{"compound": "BaPbS₂", "space_group": "Amm2, no. 38", "system": "carriers: holes", "method": "hybrid DFT (HSE06)", "HSE06 hole effective mass along the lightest direction [m₀]": 0.33, "HSE06 hole effective mass along the heaviest direction [m₀]": 0.96, "assured DOS mass m_d* for holes from HSE06 [m₀]": 0.55, "hole Fermi surface complexity factor (HSE06)": 1.6, "assured hole Fermi surface complexity factor (HSE06)": 0.9, "min[E_VB1(k) − E_VB2(k)] for the top two valence bands near the VBM (HSE06) [eV]": 0.24}
{"compound": "GeS (germanium monosulfide)", "space_group": "P6₃mc, no. 186", "method": "optB86b-vdW", "V/N [Å3/atom]": 22, "expt.": "GeS (Pnma): volume = 20.48 Å³/atom (diffraction)"}
{"compound": "cubic strontium fluoride", "space_group": "Fm3̄m, no. 225", "method": "hybrid DFT (HSE06)", "theoretical bandgap energy [eV]": 9.0}
{"compound": "CsSi (cesium monosilicide)", "space_group": "C2/c, no. 15", "method": "r2SCAN+rVV10", "V/N [Å3/atom]": 38, "expt.": "CsSi (P-43n): volume = 38.53 Å³/atom (293 K, diffraction)"}
{"compound": "LaTh2SbTe2", "space_group": "P-3m1", "system": "(01-12) surface", "method": "DFT (r2SCAN)", "remark": "on (01−12), next to Th", "E_a(H₂(g) dissociative adsorption, r2SCAN) [eV]": 0.35, "r2SCAN H₂* dissociation barrier [eV]": 0.55, "r2SCAN saddle-point energy for H₂ dissociation [eV]": 0.35, "H₂ dissociated-state energy with the fragments next to each other (r2SCAN meta-GGA) [eV]": -0.17}
{"compound": "Cu₃Nb₄O₁₁", "space_group": "R3̄c, no. 167", "method": "DFT (r2SCAN)", "remark": "the magnetic order is undecided", "net magnetization [μB per atom]": 0.1}
{"compound": "O₄TiW", "space_group": "P2₁/c, no. 14", "method": "HSEsol", "V/N [Å3/atom]": 10}
{"compound": "NdO₄U", "space_group": "I4₁/amd, no. 141", "method": "DFT (r2SCAN)", "density [g/cm^3]": 9.19, "decomposition energy (negative if stable) [meV per atom]": 57}